How well do first-principles methods describe Mn2CoGa (F-43m)?

Net moment. Calculations give 1.81 μB/atom with PBEsol+SOC, 2.515 μB/atom with HSE06, 1.994 μB/atom with LAK, 1.689 μB/atom with AM05, 2.002 μB/atom with mBEEF, 2 μB/atom with MS-PBEl, 0.48 μB/atom with r²SCAN and 1.995 μB/atom with rSCAN. Experiment gives 0.495 μB (saturation moment per atom, polycrystal, 5 K, SQUID) and 0.525 μB (saturation moment per atom, 5 K, magnetometry).

Band gap. Calculations give 0.00 eV with MS2, 0.00 eV with r²SCAN, 0.00 eV with WC, 0.00 eV with AM05, 0.00 eV with LAK, 0.00 eV with MS-PBEl, 0.00 eV with HSE06, 0.00 eV with OFR2, 0.00 eV with PBEsol+DMFT, 0.00 eV with rSCAN, 0.00 eV with mBEEF and 0.00 eV with PBEsol+SOC. Experiment gives 0 eV (metallic, no gap).

Lattice constant a. Calculations give 5.893 Å with r²SCAN. Measurements give 5.877 Å (polycrystal, powder XRD), 5.862 Å (polycrystal, powder XRD) and 5.869 Å (295 K, powder X-ray diffraction).